When AgAuIn4 (space group P-6m2) is calculated with DFT (r2SCAN), the lattice constant a is 3.481 Å, the lattice constant c is 13.10 Å, the density is 9.233 g/cm³ and the mean distance to the nearest neighbour is 2.870 Å.
We ran DFT (r2SCAN) on Ba3SiCl2 (space group Immm, #71) and found that its lattice constant a is 4.796 Å, its lattice constant b is 6.558 Å, its lattice constant c is 13.87 Å, its density is 3.889 g/cm³ and its mean distance to the nearest neighbour is 3.258 Å.
We ran DFT (r2SCAN) on TiNbNiSi3 (space group Amm2, #38) and found that its lattice constant a is 3.538 Å, its lattice constant b is 3.563 Å, its lattice constant c is 13.34 Å, its density is 5.604 g/cm³ and its mean distance to the nearest neighbour is 2.540 Å.
When NaMg2InSe4 (space group I-42m, #121) is calculated with DFT-PBEsol, the lattice constant a is 6.251 Å, the lattice constant c is 11.49 Å, the density is 3.715 g/cm³ and the mean distance to the nearest neighbour is 2.612 Å.
We ran DFT (r2SCAN) on ordered Ta0.5Nb0.5O2 (space group Pmn21, #31) (at 5 gigapascals) and found that its lattice constant a is 2.881 Å, its lattice constant b is 9.853 Å, its lattice constant c is 4.902 Å, its density is 8.062 g/cm³, its mean distance to the nearest neighbour is 1.984 Å and its shortest distance from Ta to its first shell of neighbours is 1.947 Å.
When MnPd2Ga (space group Fm-3m, #225) is calculated with DFT-PBEsol, the lattice constant a is 6.104 Å, the density is 9.858 g/cm³ and the mean distance to the nearest neighbour is 2.643 Å. In the lab, MnPd2Ga (Fm-3m) shows a = 6.18 Å (L2_1).
When SnPb4S2Te3 (space group I4mm) (+1.6% biaxial strain in the (001) plane) is calculated with hybrid DFT (HSE06), the lattice constant a is 4.528 Å, the lattice constant c is 31.47 Å, the density is 7.178 g/cm³, the mean distance to the nearest neighbour is 2.951 Å, the shortest distance from Te to its first shell of neighbours is 3.080 Å and the longest distance from Te to its first shell of neighbours is 3.611 Å.
When chromium gallium carbide MAX phase is calculated with DFT (r2SCAN), the lattice constant a is 2.854 Å, the lattice constant c is 12.40 Å, the density is 7.049 g/cm³, the mean distance to the nearest neighbour is 2.125 Å, the shortest distance from C to its first shell of neighbours is 1.960 Å and the longest distance from C to its first shell of neighbours is 1.960 Å. Experimentally, it has a = 2.884, c = 12.605 Å (powder XRD) and a density of 6.81 g/cm³ (theoretical density from lattice parameters).
We ran DFT (r2SCAN) on YCo (space group Cmcm) (-3% uniaxial strain along [100]) and found that its lattice constant a is 3.979 Å, its lattice constant b is 10.41 Å, its lattice constant c is 3.846 Å, its density is 6.165 g/cm³, its mean distance to the nearest neighbour is 2.538 Å and its shortest distance from Y to its first shell of neighbours is 2.852 Å. In experiments on YCo (Cmcm), a = 4.106, b = 10.358, c = 3.906 Å (single-crystal and powder diffraction, on the paper's own axes).
When In3Al3P4As2 (space group P3m1) (+3% biaxial strain in the (0001) plane) is calculated with hybrid DFT (HSE06), the lattice constant a is 4.184 Å, the lattice constant c is 19.68 Å, the density is 3.891 g/cm³, the mean distance to the nearest neighbour is 2.481 Å, the shortest distance from As to its first shell of neighbours is 2.445 Å and the longest distance from As to its first shell of neighbours is 2.599 Å.
When Zn4Se2STe (space group I-42m, #121) is calculated with DFT (r2SCAN), the lattice constant a is 5.713 Å, the lattice constant c is 11.40 Å, the density is 5.170 g/cm³ and the mean distance to the nearest neighbour is 2.413 Å.
When Sc2SbO2 (space group I4/mmm, #139) is calculated with DFT-PBEsol, the lattice constant a is 3.605 Å, the lattice constant c is 12.46 Å, the density is 4.996 g/cm³ and the mean distance to the nearest neighbour is 2.312 Å.
When Zr3MoSe6 (space group R-3, #148) is calculated with DFT (r2SCAN), the lattice constant a is 6.504 Å, the lattice constant c is 18.55 Å, the density is 6.184 g/cm³ and the mean distance to the nearest neighbour is 2.650 Å.
We ran HSE06+D3 on C2H3AgClN (space group P21/m) (at 4.5 GPa) and found that its lattice constant a is 3.579 Å, its lattice constant b is 5.815 Å, its lattice constant c is 8.896 Å, its density is 3.333 g/cm³, its mean distance to the nearest neighbour is 1.382 Å and its shortest distance from Ag to its first shell of neighbours is 2.030 Å.
When CaGa4O7 (space group C2/c) (+0.5% uniaxial strain along [010]) is calculated with DFT (r2SCAN), the lattice constant a is 13.12 Å, the lattice constant b is 9.193 Å, the lattice constant c is 5.630 Å, the density is 4.359 g/cm³, the mean distance to the nearest neighbour is 1.874 Å and the shortest distance from Ga to its first shell of neighbours is 1.811 Å.
We ran hybrid DFT (HSE06) on α-PbO2-type stannic oxide and found that its lattice constant a is 4.727 Å, its lattice constant b is 5.741 Å, its lattice constant c is 5.232 Å, its density is 7.050 g/cm³, its mean distance to the nearest neighbour is 2.032 Å and its shortest distance from Sn to its first shell of neighbours is 2.032 Å. In the lab, it shows a = 4.714, b = 5.727, c = 5.214 Å (powder, X-ray diffraction, on the paper's own axes). In the lab, SnO2 (tetragonal, P42/mnm) shows a density of 6.95 g/cm³ (293 K).
When Ba2InAsP (space group P21/m, #11) (at 0.5 gigapascals) is calculated with DFT (r2SCAN), the lattice constant a is 7.990 Å, the lattice constant b is 4.413 Å, the lattice constant c is 9.899 Å, the density is 5.013 g/cm³, the mean distance to the nearest neighbour is 2.819 Å and the mean distance from the As site to its 2 nearest neighbours is 2.802 Å.
When SnBrI (space group Pnma, #62) is calculated with r2SCAN+rVV10, the lattice constant a is 8.861 Å, the lattice constant b is 4.368 Å, the lattice constant c is 10.61 Å, the density is 5.264 g/cm³, the mean distance to the nearest neighbour is 2.868 Å and the shortest distance from I to its first shell of neighbours is 3.071 Å.
When ZrIrNiSn (space group R3m, #160) (uniaxial [11-20] strain of +1.2%) is calculated with DFT-PBEsol, the lattice constant a is 4.509 Å, the lattice constant c is 11.03 Å, the density is 11.71 g/cm³, the mean distance to the nearest neighbour is 2.701 Å, the longest distance from Zr to its first shell of neighbours is 3.220 Å and the mean transverse strain is -0.487 %.
When ordered Hg0.4Zn0.6Te (space group I-4m2, #119) (biaxial ε∥ = -3%, (001) plane) is calculated with DFT (r2SCAN), the lattice constant a is 4.304 Å, the lattice constant c is 32.83 Å, the density is 6.747 g/cm³, the mean distance to the nearest neighbour is 2.689 Å, the shortest distance from Te to its first shell of neighbours is 2.634 Å and the longest distance from Te to its first shell of neighbours is 2.813 Å.
When Co3PtNi2 (space group I41/amd, #141) (biaxial ε∥ = -1.2%, (001) plane) is calculated with DFT-PBEsol, the lattice constant a is 3.542 Å, the lattice constant c is 21.31 Å, the density is 12.15 g/cm³, the mean distance to the nearest neighbour is 2.459 Å, the shortest distance from Pt to its first shell of neighbours is 2.505 Å and the longest distance from Pt to its first shell of neighbours is 2.546 Å.
When La3Ni2N6 (space group I4/mmm, #139) (at 1.5 gigapascals) is calculated with DFT (r2SCAN), the lattice constant a is 3.800 Å, the lattice constant c is 20.11 Å, the density is 7.068 g/cm³, the mean distance to the nearest neighbour is 2.058 Å, the shortest distance from La to its first shell of neighbours is 2.450 Å and the longest distance from La to its first shell of neighbours is 2.706 Å.
We ran hybrid DFT (HSE06) on BaSiP2O8 (space group C2/m) (-0.8% biaxial strain in the (001) plane) and found that its lattice constant a is 7.903 Å, its lattice constant b is 4.914 Å, its lattice constant c is 7.695 Å, its density is 3.961 g/cm³, its mean distance to the nearest neighbour is 1.640 Å and its shortest distance from Ba to its first shell of neighbours is 2.757 Å.
We ran hybrid DFT (HSE06) on beta-quartz silicon dioxide (uniaxial [0001] strain of -1.2%) and found that its lattice constant a is 5.088 Å, its lattice constant c is 5.476 Å, its density is 2.438 g/cm³, its mean distance to the nearest neighbour is 1.607 Å, its shortest distance from Si to its first shell of neighbours is 1.607 Å and its longest distance from Si to its first shell of neighbours is 1.607 Å. As measured, unstrained SiO2 (high quartz, P6222) has a = 4.999, c = 5.457 Å. As measured, unstrained SiO2 (β-quartz, P6222) has a density of 2.533 g/cm³.
When Ti3MoCo2Si2Ge (space group Pm, #6) is calculated with DFT (r2SCAN), the lattice constant a is 6.340 Å, the lattice constant b is 3.449 Å, the lattice constant c is 6.358 Å, the density is 6.550 g/cm³ and the mean distance to the nearest neighbour is 2.419 Å.
When VAu4 (space group C2/m, #12) is calculated with DFT (r2SCAN), the lattice constant a is 9.200 Å, the lattice constant b is 3.991 Å, the lattice constant c is 6.521 Å, the density is 16.38 g/cm³, the mean distance to the nearest neighbour is 2.831 Å and the β of the conventional cell is 134.7 °.
When Rb2UO4 (space group I4/mmm) is calculated with DFT (r2SCAN), the lattice constant a is 4.363 Å, the lattice constant c is 13.94 Å, the density is 5.918 g/cm³ and the mean distance to the nearest neighbour is 2.280 Å. When it is measured, a = 4.345, c = 13.85 Å (tetragonal).
We ran hybrid DFT (HSE06) on Zn3Se2Te (space group P3m1, #156) and found that its lattice constant a is 4.136 Å, its lattice constant c is 10.13 Å, its density is 5.330 g/cm³ and its mean distance to the nearest neighbour is 2.494 Å.
We ran DFT-PBEsol on NaNCO (space group R3m) (-1.2% biaxial strain in the (0001) plane) and found that its lattice constant a is 3.564 Å, its lattice constant c is 15.19 Å, its density is 1.938 g/cm³, its mean distance to the nearest neighbour is 1.508 Å, its shortest distance from Na to its first shell of neighbours is 2.422 Å and its longest distance from Na to its first shell of neighbours is 2.469 Å. When unstrained NaNCO (F5_1 type, R3m) is measured, the density is 1.937 g/cm³. When unstrained NaNCO (R3m) is measured, a = 3.576, c = 15.1 Å.
We ran DFT (r2SCAN) on antiferrodistortive STO (at 3 gigapascals) and found that its lattice constant a is 5.497 Å, its lattice constant c is 7.804 Å, its density is 5.168 g/cm³, its mean distance to the nearest neighbour is 2.090 Å and its mean distance from the Ti site to its 6 nearest neighbours is 1.950 Å. As measured, SrTiO3 (I4/mcm) at ambient pressure has a = 5.511, c = 7.796 Å (diffraction). As measured, SrTiO3 (perovskite, cubic, Pm-3m) at ambient pressure has a density of 5.116 g/cm³ (298 K, X-ray).
We ran hybrid DFT (HSE06) on Mg2AsP7 (space group P1) and found that its lattice constant a is 5.127 Å, its lattice constant b is 5.194 Å, its lattice constant c is 7.588 Å, its density is 2.828 g/cm³, its mean distance to the nearest neighbour is 2.274 Å and its shortest distance from Mg to its first shell of neighbours is 2.594 Å.
When Sn2Ge3O8 (space group C2/m, #12) is calculated with DFT (r2SCAN) (remark: doubtful), the lattice constant a is 14.63 Å.